The point defect Se_Te (6-fold site) in a sheet of As4S3Te3 (1 of 6 replaced) was studied in HSE06@PBE, where its computed widest band gap in the vicinity of the Fermi level equals 1.426 eV and its computed E_LUMO − E_HOMO equals 1.426 eV.
The neutral point defect Sr_Si in cubic perovskite SrSiO3 (supercell size: 40 atoms) was studied in M11 (remark: doubtful: the moment doesn't fit the electron count, so bands are partly filled on this k-mesh), where its computed widest band gap in the vicinity of the Fermi level equals 8.372 eV, its computed E_LUMO − E_HOMO equals 0.000 eV, its total spin magnetic moment of the cell equals 0.500 μ_B and its largest atomic spin magnetic moment equals 0.045 μ_B.
ZnTa2N4 (I41/amd) was studied in HISS, where its computed widest band gap in the vicinity of the Fermi level equals 1.636 eV and its computed E_LUMO − E_HOMO equals 1.636 eV.
Within DSH, a neutral Zn-on-S antisite (next to 1 Cd and 3 Zn) in CdZn3S2Te2 (Pm) (32-atom cell) (remark: doubtful) is found to have a computed widest band gap in the vicinity of the Fermi level of 0.636 eV and a computed E_LUMO − E_HOMO of 0.636 eV.
Within hybrid DFT (HSE06), the neutral point defect V_Sn in orthorhombic CuSnAsS4 (Imma) (supercell size: 28 atoms) is found to have a computed widest band gap in the vicinity of the Fermi level of 0.544 eV and a computed E_LUMO − E_HOMO of 0.000 eV.
Within hybrid DFT (HSE06), hexagonal Tl3PO4 (P6_3) is found to have a computed widest band gap in the vicinity of the Fermi level of 3.434 eV and a computed E_LUMO − E_HOMO of 3.434 eV.
Within hybrid DFT (HSE06), the neutral point defect V_As (site 4 of 4) in tetragonal GaAl6As7 (I-4m2) (supercell size: 28 atoms) is found to have a computed widest band gap in the vicinity of the Fermi level of 0.816 eV and a computed E_LUMO − E_HOMO of 0.000 eV.
A sheet of ZrI2 was studied in sX-LDA, where its computed widest band gap in the vicinity of the Fermi level equals 0.536 eV and its computed E_LUMO − E_HOMO equals 0.536 eV.
Within DD-RSH-CAM, Ir substituting for Ta in M-type GdTaO4 (C2/c) (1 in 4) (remark: doubtful) is found to have a computed widest band gap in the vicinity of the Fermi level of 2.643 eV, a computed E_LUMO − E_HOMO of 2.643 eV, a total spin magnetic moment of the cell of 26 μ_B and a largest atomic spin magnetic moment of 6.926 μ_B.
The neutral point defect V_F in monoclinic Pb2Ti4O9F2 (C2/m) (supercell size: 34 atoms) was studied in hybrid DFT (HSE06) (remark: doubtful: the run may have ended in a false, metastable or unconverged electronic or spin state), where its computed widest band gap in the vicinity of the Fermi level equals 3.712 eV and its computed E_LUMO − E_HOMO equals 0.000 eV. Experiment gives undoped Pb2Ti4O9F2 (C2/m) an optical gap of 3.0 eV (at an unstated temperature, by diffuse reflectance spectroscopy).
The neutral point defect V_Se (site 2 of 2) in monoclinic ZrSe2Br2 (C2/m) (supercell size: 30 atoms) was studied in GW (G0W0 from r²SCAN), where its computed widest band gap in the vicinity of the Fermi level equals 2.543 eV and its computed E_LUMO − E_HOMO equals 2.543 eV.
Within HISS, the point defect Sn_S in chalcopyrite AgAlS2 (5% Sn-doped) (remark: doubtful) is found to have a computed widest band gap in the vicinity of the Fermi level of 1.318 eV. In experiments on AgAlS2 (I-42d), the band gap is 3.19 eV (the energy of the direct band-edge exciton, at 300 K, by thermoreflectance spectroscopy, on a single crystal).
Within DSH, Ce substituting for Ti in ramsdellite TiO2 (Pnma) (1 in 8) is found to have a computed widest band gap in the vicinity of the Fermi level of 5.305 eV and a computed E_LUMO − E_HOMO of 5.305 eV. When TiO2 (TiO2(B)) is measured, the band gap is 3.0 eV (n-type).
The neutral point defect V_Te (site 3 of 3) in tetragonal Pb7SeTe6 (I4/mmm) (supercell size: 28 atoms) was studied in M05, where its computed widest band gap in the vicinity of the Fermi level equals 1.339 eV and its computed E_LUMO − E_HOMO equals 1.339 eV.
Within revM11, orthorhombic Ag2BiAlS4 (Pmn2_1) is found to have a computed widest band gap in the vicinity of the Fermi level of 6.485 eV and a computed E_LUMO − E_HOMO of 6.485 eV.
Ba5P4 (Cmce) was studied in DFT-PBEsol, where its computed widest band gap in the vicinity of the Fermi level equals 0.819 eV and its computed E_LUMO − E_HOMO equals 0.819 eV.
orthorhombic SrLaAgSSe2 (Cmcm) was studied in r²SCAN+rVV10, where its computed widest band gap in the vicinity of the Fermi level equals 1.921 eV and its computed E_LUMO − E_HOMO equals 1.921 eV.
Within DFT (LDA), the point defect Bi_Se in a sheet of Ga2SeS (1 of 8 replaced) is found to have a computed widest band gap in the vicinity of the Fermi level of 1.413 eV and a computed E_LUMO − E_HOMO of 0.000 eV.
A substitutional vanadium impurity at the silicon site in monoclinic Cu2SiS3 (12.5% V-doped) was studied in hybrid DFT (HSE06), where its computed widest band gap in the vicinity of the Fermi level equals 0.942 eV, its computed E_LUMO − E_HOMO equals 0.942 eV, its total spin magnetic moment of the cell equals 1 μ_B and its largest atomic spin magnetic moment equals 1.216 μ_B. When undoped Cu2SiS3 (Cc) is measured, the band gap is 2.56 eV (powder).
Within HISS, the point defect Co_In in rhombohedral InGaZnO4 (R3m) (1 of 4 replaced) is found to have a computed widest band gap in the vicinity of the Fermi level of 4.383 eV and a computed E_LUMO − E_HOMO of 4.383 eV. In the lab, undoped InGaZnO4 (R-3m) shows a band gap of 3.27 eV (powder, optical gap).
The neutral point defect V_S (site 5 of 6) in monoclinic HfSn3S6Se2 (Pm) (supercell size: 24 atoms) was studied in r²SCAN+D3(BJ), where its computed widest band gap in the vicinity of the Fermi level equals 0.681 eV and its computed E_LUMO − E_HOMO equals 0.681 eV.
Within hybrid DFT (HSE06), Ga substituting for Sn in SnPSe3 (P21/c) (1 in 8) is found to have a computed widest band gap in the vicinity of the Fermi level of 1.433 eV and a computed E_LUMO − E_HOMO of 0.000 eV. Experimentally, undoped SnPSe3 (P21/c) has a band gap of 1.73 eV (single crystal).
Within hybrid DFT (HSE06), the point defect Bi_Mg (site 2 of 2) in trigonal Mg2SiO4 (P-3m1) (1 of 12 replaced) is found to have a computed widest band gap in the vicinity of the Fermi level of 3.405 eV, a computed E_LUMO − E_HOMO of 1.680 eV, a total spin magnetic moment of the cell of 1 μ_B and a largest atomic spin magnetic moment of 0.200 μ_B. Measurements on undoped Mg2SiO4 (forsterite, Pnma) find a band gap of 8.8 eV (298 K, approximate value).
orthorhombic ScGa2AlN4 (Amm2) was studied in r²SCAN+rVV10, where its computed widest band gap in the vicinity of the Fermi level equals 2.825 eV and its computed E_LUMO − E_HOMO equals 2.825 eV.